Computed values

Crystal & Symmetry & Case & Functional & Remark & Volume [Å³ per atom] & experimental value \\
\hline
Hf$_{6}$C$_{2}$B & P-31c, no. 163 & - & SevenNet-0 (machine-learned potential) & - & 17 & - \\
Zr10Cu4InGa & Cmmm & - & r2SCAN & - & 19 & - \\
Cr$_{3}$B$_{4}$ & Immm, no. 71 & - & PET-MAD-S 1.6 (machine-learned potential) & - & 8 & volume = 8.20 Å³/atom (diffraction) \\
LuCu2Al3 & P6/mmm & - & r2SCAN & - & 16 & - \\
ilmenite-type MgGeO$_{3}$ & - & +0.5% [0001] uniaxial strain & HSE06 & - & 10 & unstrained MgGeO3 (R-3): volume = 9.67 Å³/atom (diffraction) \\
Sn4SiGe3 & Pmm2 & - & r2SCAN & - & 28 & - \\
Fe$_{5}$Pb & Cmmm, no. 65 & - & PET-OMat-S (machine-learned potential) & - & 14 & - \\
HgCu$_{4}$S$_{5}$ & I-4, no. 82 & - & PBEsol+D3 & - & 18 & - \\
tetragonal SmSb2O4Cl & #123 & - & SOGGA & - & 15 & - \\
YPd$_{6}$Sb & P4/mmm, no. 123 & +2.4% [001] uniaxial strain & PBEsol & - & 16 & - \\
MnAu$_{4}$Zn$_{3}$ & I4/mmm, no. 139 & - & PBEsol & - & 15 & - \\
C$_{6}$N$_{4}$ & Pm-3m, no. 221 & - & HSE06+D3(BJ) & - & 6 & - \\
Pt$_{3}$Pd$_{4}$Cu & I4/mmm, no. 139 & pressure: 15 GPa & CHGNet 0.3.0 (machine-learned potential) & - & 14 & - \\
Y$_{5}$ScRh$_{3}$Pd$_{3}$ & Imm2, no. 44 & - & r2SCAN & - & 20 & - \\
Pb3O4 & Pbam & +0.5% uniaxial strain along [100] & r2SCAN+rVV10 & - & 17 & unstrained Pb3O4 (P42/mbc): volume = 18.20 Å³/atom (293 K, diffraction) \\
ScC$_{3}$O$_{6}$H$_{3}$ & R3m, no. 160 & - & PBEsol & - & 8 & - \\
TiV3In2B2 & P3m1 & - & PBEsol & - & 14 & - \\
CHF$_{3}$ & P6$_{3}$, no. 173 & pressure: 8 GPa & r2SCAN+D3(BJ) & - & 8 & - \\
Hg$_{4}$SSe$_{2}$Te & R3m, no. 160 & (10-10) biaxial strain, ε = -0.75% & PBEsol & - & 29 & - \\
Sr$_{2}$Ni$_{2}$SnSi$_{3}$ & Cm, no. 8 & -1.5% [100] uniaxial strain & MACE-MPA-0 (machine-learned potential) & - & 20 & - \\
LuCoNiAs$_{2}$ & P4/nmm, no. 129 & - & SOGGA & - & 15 & - \\
BaSrRu$_{2}$O$_{6}$ & Imm2, no. 44 & -0.75% [001] uniaxial strain & PBEsol & - & 12 & - \\
LiYBr$_{4}$ & P2/m, no. 10 & - & PET-OMAD-S+D3(BJ) (machine-learned potential) & - & 27 & - \\
KNi$_{2}$S$_{2}$ & I4/mmm, no. 139 & - & HSE06 & doubtful: it relaxed to a cell whose proportions differ from the given one's by over 8% & 18 & volume = 18.44 Å³/atom (diffraction) \\
NbVBr6 & Fm-3m & - & MS0 & - & 35 & - \\
SrYNaSe$_{3}$ & Cmcm, no. 63 & - & r2SCAN & - & 27 & - \\
C$_{4}$H$_{7}$BrINTe$_{2}$ & Cc, no. 9 & - & r2SCAN & - & 17 & - \\
Ga$_{2}$Al$_{4}$N$_{5}$As & P3m1, no. 156 & - & PBEsol & - & 12 & - \\
MoCo$_{4}$Ni$_{3}$ & I4/mmm, no. 139 & pressure: 6 GPa & EAM (force field) & - & 11 & - \\
Pb2La2ZnW2O12 & R-3 & - & r2SCAN & - & 13 & - \\
Ba6SnO8 & Fm-3m & - & HSE06 & - & 21 & - \\
MoPSb & Cmc2$_{1}$, no. 36 & - & PBEsol & - & 17 & - \\